C8H8Br2O (P21)
functional: r2SCAN+rVV10
volume per atom: 11.2 Å³ per atom
experiment: volume = 12.03 Å³/atom (298 K, diffraction)

orthorhombic Y6Pd2Zn (Immm)
functional: DFT-r2SCAN
Y 4d PDOS per atom integrated over occupied states: 2.1
occupied Y 4d band center relative to the Fermi level: -1.44 eV
Pd 4d PDOS per atom integrated over occupied states: 9.3
occupied Pd 4d band center relative to the Fermi level: -3.72 eV
Zn 3d PDOS per atom integrated over occupied states: 9.9
occupied Zn 3d band center relative to the Fermi level: -6.90 eV

Ni3Se4O10Cl2 (C2/m)
functional: DFT-HSE06
magnitude of the largest Ni magnetic moment within atomic spheres: 1.71 μB

monoclinic Ba8Mg2Ag (C2/m)
functional: DFT-r2SCAN
elastic stiffness constant C11: 19.2 GPa
elastic stiffness constant C12: 8.5 GPa
elastic stiffness constant C13: 8.0 GPa
elastic stiffness constant C22: 20.1 GPa
elastic stiffness constant C23: 7.4 GPa
elastic stiffness constant C33: 21.1 GPa

tetragonal Sc2HfGa9 (P4/mmm)
functional: DFT-r2SCAN
bare intraband plasma frequency ħω_p: 6.28 eV
energy of the lowest plasmon mode: 14.67 eV
−Re(ε)/Im(ε) at a wavelength of 633 nm: 0.14
solar absorptance at zero transmittance: 31 %
VLT (10 nm film): 13 %
hyperbolic bandwidth: 0.00 eV

tetragonal La5IrSe4 (I4/mmm)
functional: r2SCAN+rVV10
interband contribution to ε_2 at 3 eV: 4.9
interband contribution to ε_2 at 5 eV: 8.6

orthorhombic Nb2NiS5 (Cmcm)
functional: r2SCAN+rVV10
volume per atom: 19.7 Å³ per atom

tetragonal Sc2TiSnN (P4/mmm)
functional: DFT-r2SCAN
mean ε2 over 800–2500 nm (interband only, no Drude term): 29

cubic Mn2IrSi (F-43m)
functional: DFT-r2SCAN
average QTAIM atomic volume of Mn: 10.4 Å3
average QTAIM atomic volume of Ir: 19.7 Å3
average QTAIM atomic volume of Si: 12.6 Å3

tetragonal Cs2PbCuF6 (I4/mmm)
functional: r2SCAN+U
average QTAIM atomic volume of Cs: 32.2 Å3
average QTAIM atomic volume of Pb: 20.3 Å3
average QTAIM atomic volume of Cu: 9.2 Å3
average QTAIM atomic volume of F: 14.8 Å3

monoclinic Li2CrCl4 (C2/m)
functional: r2SCAN+U
volume per atom: 19.8 Å³ per atom
experiment: Li2CrCl4 (C2/c): volume = 20.39 Å³/atom (diffraction)

La2Pd3Cu (Pmm2)
functional: DFT-r2SCAN
Drude plasma frequency: 3.47 eV
root mean square (RMS) electron velocity on the Fermi surface: 4.88 ×10⁵ m/s
product of resistivity and mean free path: 21.0 ×10⁻¹⁶ Ω m²
min. plasma freq.: 3.18 eV
largest intraband plasma frequency: 3.70 eV
best-axis ρλ: 18.1 ×10⁻¹⁶ Ω m²

orthorhombic Sr3ThS7 (Imm2)
functional: r2SCAN+rVV10
electron density-of-states effective mass: 2.0 m0
N_C (300 K): 7.3e+19 cm^-3
energy separation to the next conduction band: 0.81 eV
hole effective mass m_p*: 1.3 m0
valence band DOS mass: 2.9 m0
effective DOS N_v (T = 300 K): 1.2e+20 cm^-3

orthorhombic Li3CuCl6 (Cmc21)
functional: DFT-r2SCAN
Bader partial charge averaged over Li sites: 0.91 e
Bader partial charge averaged over Cu sites: 1.03 e
Bader partial charge averaged over Cl sites: -0.63 e

ScRhZn (P-62m)
functional: DFT-r2SCAN
ΔE_f: -0.72 eV/atom

La2HfZrPt2 (Ibam)
functional: DFT-r2SCAN
La-5d N(E_F) per eV per La atom: 0.82
La-4f N(E_F) per eV per La atom: 0.093
Hf-5d N(E_F) per eV per Hf atom: 0.75
Zr-4d N(E_F) per eV per Zr atom: 0.74
Pt-5d N(E_F) per eV per Pt atom: 0.13

tetragonal Sr2CoFeO6 (I4/mmm)
functional: r2SCAN+U
reflectance at 450 nm: 37 %
reflectance at 550 nm: 38 %
reflectance at 633 nm: 34 %
reflectance at 650 nm: 33 %

UMoO5 (Pcca)
functional: DFT-HSE06
theoretical VBM–CBM gap: 2.03 eV

monoclinic K2Li2UTe4 (C2/m)
functional: r2SCAN+rVV10
net magnetization: 0.00 Bohr magnetons per atom

orthorhombic Hf4AgIn (Cmmm)
functional: DFT-r2SCAN
resistivity–mean free path product along the worst axis: 24.1 ×10⁻¹⁶ Ω m²

Na2CuSbS3 (P21/c)
functional: DFT-r2SCAN
theoretical lowest direct bandgap including spin-orbit interaction: 1.51 eV

MgRuGa2 (P21/c)
functional: DFT-r2SCAN
elastic stiffness constant C11: 155 GPa
elastic stiffness constant C12: 72.5 GPa
elastic stiffness constant C13: 66.7 GPa
elastic stiffness constant C22: 150 GPa
elastic stiffness constant C23: 97.0 GPa
elastic stiffness constant C33: 186 GPa

hilgardite-type Eu2B5O9Br
functional: DFT-r2SCAN
bulk-to-shear modulus ratio: 1.54
longitudinal elastic wave velocity (v_l): 5.62 km/s
transverse acoustic velocity: 3.31 km/s
average acoustic velocity: 3.67 km/s
Debye characteristic temperature: 471 K
minimum lattice thermal conductivity: 1.3 W/m-K

rhombohedral TlAlO2 (R32)
functional: DFT-r2SCAN
m_n* parallel to the (001) plane: 0.43 m0
electron mass parallel to the c-axis: 4.6 m0

monoclinic BiZrS2 (C2/c)
functional: DFT-r2SCAN
L*: 66
colour parameter a*: 8
b* (CIELAB color): 1
CIE 1976 a,b chroma: 8

orthorhombic CsAgUSe3 (Cmcm)
functional: r2SCAN+rVV10
conduction-band effective mass along a: 2.2 m0
electron mass parallel to the c-axis: 14 m0
conduction-band effective mass along b: 31 m0

rhombohedral Zr6CO (R32)
functional: DFT-r2SCAN
ΔE_f: -0.99 eV/atom

tetragonal NdMg12 (I4/mmm)
functional: DFT-r2SCAN
C_abs/V of a small sphere in water (400–700 nm): 8.7 μm²/μm³
C_abs/V of a small sphere in water (700–1350 nm): 2.7 μm²/μm³

orthorhombic Zr2Ni3Ir3 (Pmmm)
functional: DFT-r2SCAN
magnetization: 0.17 T
spin polarization P at the Fermi energy: -8 %

HfZr2 (P-62m)
functional: DFT-r2SCAN
L*: 83
colour parameter a*: -2
b* (CIELAB color): 2
CIE 1976 a,b chroma: 3

monoclinic PbCd2Br6 (C2/m)
functional: DFT-HSE06
theoretical VBM–CBM gap: 3.63 eV

trigonal Ba3LaSb2O9 (P-3m1)
functional: DFT-r2SCAN
Re(ε) at 633 nm: 4.3
ε_2 at 633 nm: 0.83